First-principles data

r2SCAN+U predicts that chiolite-type K5V3F14 (remark: the magnetic order is undecided) has a highest magnetic moment on any atom of 1.55 Bohr magnetons, a magnetization of 0.00 T and an energy change from FM to the most stable non-FM ordering of -3 meV per magnetic atom. As measured, it has an ordered moment of 1.5 μB (chiolite type, single crystal, for V, 4.2 K, V(2) site, approximate, neutron diffraction) and a saturation moment per atom of 0.0977 μB (chiolite type, single crystal, 0 K, bulk magnetization).
HSE06, on the structure from r2SCAN, of the electrons alone, at long wavelengths gives Ga2 O9 Y4 (space group P21/c, monoclinic) a birefringence Δn calculated with HSE06 of 0.028 and a n_HSE06 of 1.852.
r2SCAN+rVV10 predicts that Ba2 Cl1 In1 O3 (space group P4/nmm, tetragonal) has a ΔH_f of -2.7 eV per atom.
r2SCAN meta-GGA predicts that Bi2 Ga4 O9 (space group P21212, orthorhombic) (remark: without LO-TO splitting) has a top zone-centre optical mode of 844 cm⁻¹. Experimentally, Bi2 Ga4 O9 (Pbam) has a highest zone-centre phonon of 851 cm⁻¹ (powder, FTIR absorption peak).
strained cells' stresses (r2SCAN+rVV10) predicts that H2 Hf1 S1 (space group P-3m1, trigonal) (temperature: 600, bands: hse06, carriers: electrons, doping: 19) has an AMSET input longitudinal modulus of 103 GPa.
r2SCAN+rVV10 gives Al1 Mo3 Nb3 Sn1 (space group Pmm2, orthorhombic) a ΔH_f of -0.2 eV per atom.
r2SCAN meta-GGA predicts that Cu1 K1 Te2 (space group P21/c, monoclinic) has a density ρ of 4.48 g/cm³, a formation energy ΔE_cp relative to the most competing phases of 60 meV/atom and a cohesion energy of 2.85 eV per atom.
r2SCAN meta-GGA gives the Fe3 Ge2 Zr1 (10-12) surface (space group P63/mmc, hexagonal) a vacuum work function of 4.0 eV.